First-principles data

According to HSE06, Ca2CrNbO6 in I4/m, No. 87 has a high-frequency dielectric constant of 4.68, a RI of 2.16, a linear birefringence of 0.026, a reflectance in the transparent region below the gap of 0.135 and an optical polarizability of 15.2 Å³ per formula unit.
According to r²SCAN, chalcopyrite GaAlAs2 has a high-frequency dielectric constant of 9.65, an ε_0 − ε_∞ of 2.02, a RI of 3.11, a linear birefringence of 0.002, a reflectance in the transparent region below the gap of 0.263 and an optical polarizability of 16.2 Å³ per formula unit.
At the r²SCAN level, Sr2Zn(BO3)2 in C2/m, No. 12 shows a high-frequency dielectric constant of 3.20, an ε_0 − ε_∞ of 8.61, a RI of 1.79, a linear birefringence of 0.080, a reflectance in the transparent region below the gap of 0.080 and an optical polarizability of 12.7 Å³ per formula unit.
According to r²SCAN, Cu2Al2SeS3 in C2, No. 5 has a high-frequency dielectric constant of 6.24, an ε_0 − ε_∞ of 1.95, a RI of 2.50, a linear birefringence of 0.026, a reflectance in the transparent region below the gap of 0.183 and an optical polarizability of 23.2 Å³ per formula unit.
At the HSE06 level, Ba4AsPO in Cmcm shows a high-frequency dielectric constant of 7.11, a RI of 2.67, a linear birefringence of 0.081, a reflectance in the transparent region below the gap of 0.206 and an optical polarizability of 35.8 Å³ per formula unit.
Experimentally, Eu2O3 (B, C2/m) has a refractive index of 2.07 (at 589 nm). Experimentally, Eu2O3 (Ia-3) has an electronic permittivity of 4.4 (square of refractive index). According to PBEsol+U, A-type europia has a high-frequency dielectric constant of 4.85, an ε_0 − ε_∞ of 15.9, a RI of 2.20, a linear birefringence of 0.022, a reflectance in the transparent region below the gap of 0.141 and an optical polarizability of 9.49 Å³ per formula unit.
According to r²SCAN, Sr2(NO3)(OH)3 in P-62m, No. 189 has a high-frequency dielectric constant of 2.70, an ε_0 − ε_∞ of 5.41, a RI of 1.64, a linear birefringence of 0.080, a reflectance in the transparent region below the gap of 0.059 and an optical polarizability of 11.6 Å³ per formula unit.
At the r²SCAN and PBEsol+U level, AuCrGeSe3 in Cmcm, No. 63 shows a high-frequency dielectric constant of 23.9, an ε_0 − ε_∞ of 20.5, a RI of 4.89, a linear birefringence of 1.147, a reflectance in the transparent region below the gap of 0.436 and an optical polarizability of 27.3 Å³ per formula unit.
At the r²SCAN and r²SCAN+rVV10 level, BaCuScTe2Se in Cmcm, No. 63 shows a high-frequency dielectric constant of 9.22, an ε_0 − ε_∞ of 10.4, a RI of 3.04, a linear birefringence of 0.277, a reflectance in the transparent region below the gap of 0.255 and an optical polarizability of 28.3 Å³ per formula unit.
At the HSE06 level, Ga2TeSe4 in I4/m, No. 87 shows a high-frequency dielectric constant of 8.86, a RI of 2.98, a linear birefringence of 0.511, a reflectance in the transparent region below the gap of 0.247 and an optical polarizability of 31.2 Å³ per formula unit.
At the HSE06 level, double perovskite YNMO shows a high-frequency dielectric constant of 5.29, a RI of 2.30, a linear birefringence of 0.055, a reflectance in the transparent region below the gap of 0.155 and an optical polarizability of 15.2 Å³ per formula unit.
At the HSE06 level, lead(IV) sulfide in I4/mcm, No. 140 shows a high-frequency dielectric constant of 10.7, a RI of 3.27, a linear birefringence of 0.152, a reflectance in the transparent region below the gap of 0.282 and an optical polarizability of 13.0 Å³ per formula unit.
According to HSE06, Na2MnF5 in P21/c has a high-frequency dielectric constant of 2.03, a RI of 1.42, a linear birefringence of 0.034, a reflectance in the transparent region below the gap of 0.031 and an optical polarizability of 6.26 Å³ per formula unit.
Experiment gives GeS (Pnma) an electronic permittivity of 14.8 (along c) and a refractive index of 3.267 (at 589 nm). At the HSE06 level, GeS in Imm2 shows a high-frequency dielectric constant of 7.71, a RI of 2.78, a linear birefringence of 0.387, a reflectance in the transparent region below the gap of 0.221 and an optical polarizability of 7.88 Å³ per formula unit.
According to r²SCAN, YScSi4CN6 in P63mc, No. 186 (remark: has imaginary modes) has a high-frequency dielectric constant of 5.63, a RI of 2.37, a linear birefringence of 0.071, a reflectance in the transparent region below the gap of 0.166, an optical polarizability of 21.2 Å³ per formula unit and a max. polar LO freq. of 1009 1/cm.
At the HSE06 level, ScTiO3 in R-3, No. 148 shows a high-frequency dielectric constant of 4.97, a RI of 2.23, a linear birefringence of 0.072, a reflectance in the transparent region below the gap of 0.145 and an optical polarizability of 7.62 Å³ per formula unit.